[r²SCAN+rVV10] HfSiSe [P4/nmm]: volume = 18.1 Å³ per atom [lab value: volume 18.27 Å³/atom (diffraction)]
[GGA-PBEsol] AcCuSi [P6_3/mmc, hexagonal]: volume = 22.5 Å³ per atom
[r2SCAN meta-GGA] ThNi2Sb2 [P4/nmm]: volume = 19.8 Å³ per atom
[r2SCAN meta-GGA] Li3AlSe3 [P3m1, trigonal]: volume = 21.4 Å³ per atom